Simulation summary

formula  space group  case  experimental value  theory  remark  result
MgZn5Ge3O12  P1  -  -  DFT-PBEsol  -  heat of formation -1.73 eV atom⁻¹
InGa5AlSb7  Cm  neutral gallium vacancy (site 5 of 5), supercell size: 28 atoms, reference: pure elements  -  MACE-MPA-0 (machine-learned potential)  -  formation energy E_f 1.55 eV
K2AuCoO4  Amm2  -  -  r2SCAN+rVV10  -  largest local magnetic moment (spin contribution) 1.622 Bohr magnetons
Ge8SSe2Te5  P1  neutral tellurium vacancy (site 3 of 5), supercell size: 48 atoms, reference: pure elements  -  DFT-PBEsol  -  formation energy E_f 2.34 eV
MoRh2  Pnma  (100) surface, 9.4 Å film  -  DFT (LDA)  doubtful: it includes the strain energy of another functional's geometry  γ_surf 3.26 J/m2
1T-titanium(IV) selenide  -  iron replacing titanium, sublattice concentration 1/9  -  DFT (LDA)  doubtful: it includes the strain energy of another functional's geometry  ΔE_sub 2.94 eV
In4GaAs5  I-4m2  neutral gallium-on-indium antisite defect (site 1 of 2), supercell size: 30 atoms, reference: pure elements  -  DFT-PBEsol  -  formation energy E_f -0.17 eV
WIr3  Pm-3m  (111) surface plane, film thickness 4.5 Å  -  DFT-r2SCAN  -  electron work function 5.28 eV
Ti5Te4  I4/m  (101) surface plane, film thickness 6.9 Å  -  DFT-HSE06  -  electronic density of states near the Fermi level (within about 0.2 eV) 0.530 states/eV per atom
Ca3Au9Sn2  C2/m  -  -  DFT-HSE06  doubtful: it includes the strain energy of another functional's geometry  heat of formation -0.47 eV atom⁻¹
Mg3Ge2  P4_32_12  indium replacing germanium, sublattice concentration 1/16  -  DFT-r2SCAN  -  electronic density of states near the Fermi level (within about 0.4 eV) 0.259 states/eV per atom
In3Ga2Sb5  I-4m2  -  -  DFT (LDA)  -  calculated band gap 0.00 eV
LaFAt2  R3m  -  -  HSE06+D3  -  a-axis length 4.315 Å; cell length c 24.83 Å; crystal density 7.191 g cm⁻³; average nearest-neighbor distance 2.947 Å; average interlayer spacing 8.276 Å
SrPd4Al8  C2/m  neutral Pd-on-Al antisite (10-fold site), 26-atom cell  -  mBEEF  -  electronic density of states near the Fermi level (within about 0.4 eV) 0.332 states/eV per atom
TaNi2Ga  Fm-3m  (110) surface, 4.2 Å film  -  SevenNet-l3i5 (machine-learned potential)  -  γ_surf 1.33 J/m2
YSc2Al  P4mm  -  -  DFT-HSE06  doubtful: it includes the strain energy of another functional's geometry  heat of formation -0.21 eV atom⁻¹
MgPd6Ga8  R-3  -  -  DFT-PBEsol  -  electronic density of states near the Fermi level (within about 0.4 eV) 0.280 states/eV per atom; G_VRH 43.99 GPa; VRH Young's modulus 118.0 GPa; single-crystal elastic constant C11 177.9 GPa; single-crystal elastic constant C12 83.94 GPa; single-crystal elastic constant C13 87.91 GPa
Rb2ZnGe  Cmcm  neutral Zn-on-Ge antisite, 32-atom cell  -  revM11  -  net magnetic moment of the simulation cell (spin only) 2 Bohr magnetons; largest local magnetic moment (spin contribution) 0.187 Bohr magnetons
Ag4Sn2Se5  R-3m  (10-11) surface, 7.2 Å film  -  r2SCAN+D3(BJ)-ATM  -  electronic density of states near the Fermi level (within about 0.2 eV) 0.513 states/eV per atom
zirconium monosulfide (ZrS)  I4_1md  -  ZrS (P4/nmm): volume = 19.88 Å³/atom (diffraction)  DFT-PBEsol  -  volume per atom 17.2 Å3/atom
GaGe2Bi  I-42d  (110) surface plane, film thickness 6.4 Å  -  DFT-r2SCAN  doubtful  electronic density of states near the Fermi level (within about 0.2 eV) 0.315 states/eV per atom
Ni2Ag2In5Bi  P3m1  (11-20) surface plane, film thickness 9.0 Å  -  DFT-PBEsol  -  electronic density of states near the Fermi level (within about 0.2 eV) 0.449 states/eV per atom
In2PAs  Pmc21  (010) surface, 7.3 Å film  -  optB86b-vdW  -  ionization energy 5.02 eV
L12 VCo3  -  platinum replacing vanadium, sublattice concentration 1/8  -  rMS-RPBEl  -  electronic density of states near the Fermi level (within about 0.4 eV) 0.995 states/eV per atom